Task: estimate the CHGNet 0.3.0 (machine-learned potential) result for HP-bismuth sesquioxide ((10-10) biaxial strain, ε = +1.6%).
Answer: mean atomic volume 17 Å³/atom
In experiments on unstrained Bi2O3 (P-421c), the volume is 16.88 Å³/atom (diffraction).

Q: What does r²SCAN+D4 give for hexagonal triiodoborane (BI₃) (#176) (at p = 2 GPa)?
A: The mean atomic volume is 33 Å³/atom.
Measurements on BI3 (P63/m) at ambient pressure find a volume of 38.48 Å³/atom (diffraction).